According to DFT-r2SCAN, L10 PtZn (space group P4/mmm) has a resistivity ρ at 300 K of 3.2 micro-ohm cm.
According to DFT-HSE06, zinc-blende BP (space group F4̄3m) (+0.5% [111] uniaxial strain) has a theoretical minimum direct energy gap of 4.282 eV. In experiments on BP (F-43m), the smallest direct gap is 4.25 eV (film, photo- and electroreflectance).
According to DFT-PBE, γ-CuBr (space group F-43m) (at 2 GPa) has a volume per atom of 22.5 Å3/atom. Experiment gives CuBr (F-43m) at ambient pressure a volume of 23.03 Å³/atom (diffraction).
According to rVV10, ordered Sc₀.₅In₀.₅N (space group P4/nmm) (remark: doubtful: it includes the strain energy of another functional's geometry) has a formation energy from the elements of -0.87 eV/atom.
According to DFT-PBEsol, zinc-blende GaAs (space group F-43m) has a compression modulus of 70 GPa. In experiments on it, the bulk modulus is 74.8 GPa (zincblende).
At the DFT-r2SCAN level, sudburyite (PdSb) (space group P6₃/mmc) shows a N(E) within ~0.2 eV of EF of 0.436 states/eV per atom, a Fermi-surface average of vF of 8.042 10⁵ m/s, an intraband plasma frequency ωp (isotropic average) of 6.862 eV, an unscreened plasma energy in the basal plane of 6.885 eV, an intraband plasma frequency ωp (E ∥ c) of 6.816 eV and a direction-averaged ρλ of 10.22 10⁻¹⁶ Ω m².
At the DFT-r2SCAN level, L12 Pt₃Sn (under biaxial strain of +2% in the (001) plane) shows a mass density of 17.67 g/cm³, a mean nearest-neighbor separation of 2.840 Å, a d_min(Sn–first shell) of 2.840 Å, a maximum distance from Sn to its first-shell neighbors of 2.903 Å and a strain along the (001) plane normal of -2.505 %.
At the DFT-PBEsol level, C₂HfSi (space group P4̄m2) shows a volume per atom of 12.9 Å3/atom.
At the DFT-r2SCAN level, AgRh₂Ru (space group P3m1) shows a N(E) within ~0.2 eV of EF of 1.310 states/eV per atom, a Fermi-surface average of vF of 3.072 10⁵ m/s, an arithmetic mean of the Voigt and Reuss shear moduli of 76.56 GPa, an isotropic Young's modulus in the Voigt–Reuss–Hill (VRH) scheme of 205.6 GPa, an elastic tensor component C11 of 377.6 GPa and an elastic tensor component C12 of 156.4 GPa.
At the DFT-PBEsol level, Ag₂AlSc (space group Fm3̄m) shows an elastic tensor component C44 of 59.51 GPa and a ν_VRH of 0.363.
At the TASK level, AsLi₃ (space group P6₃/mmc) (same cell size and shape as Li₃P) shows a mh* (harmonic average over directions) of 0.635 m_0.
According to DFT-PBEsol, Al₃W₂ (space group I4/mmm) has a N(E) within ~0.2 eV of EF of 0.486 states/eV per atom, an arithmetic mean of the Voigt and Reuss shear moduli of 65.69 GPa, an isotropic Young's modulus in the Voigt–Reuss–Hill (VRH) scheme of 173.8 GPa, an elastic tensor component C11 of 190.7 GPa, an elastic tensor component C12 of 165.8 GPa and an elastic tensor component C13 of 118.7 GPa.